Simulation summary

AgZnCl3 (C2/c) by hybrid DFT (HSE06) → calculated energy band gap 3.76 eV
BiTa3O9 (P2_1/m) by r2SCAN+rVV10 → calculated energy band gap 3.41 eV
La5AlSi2O13 (Pm) by DD-RSH-CAM with spin-orbit coupling → calculated energy band gap 7.59 eV
InGaS3 (Cmc2_1) by HSE06+D3 → calculated energy band gap 2.86 eV; vs experimental value: InGaS3 (P61): band gap = 2.73 eV (imaging spectroscopic ellipsometry)
In2ZrSe3 (P2_1/m) by hybrid DFT (HSE06) → calculated energy band gap 0.39 eV
LaZn3As3 (Pnma) by an optimally tuned hybrid with spin-orbit coupling → calculated energy band gap 0.38 eV
ZnBeTe2 (I-42d) by TASK → calculated energy band gap 3.01 eV
CaSnCl4 (C2/m) by hybrid DFT (HSE06) → calculated energy band gap 3.89 eV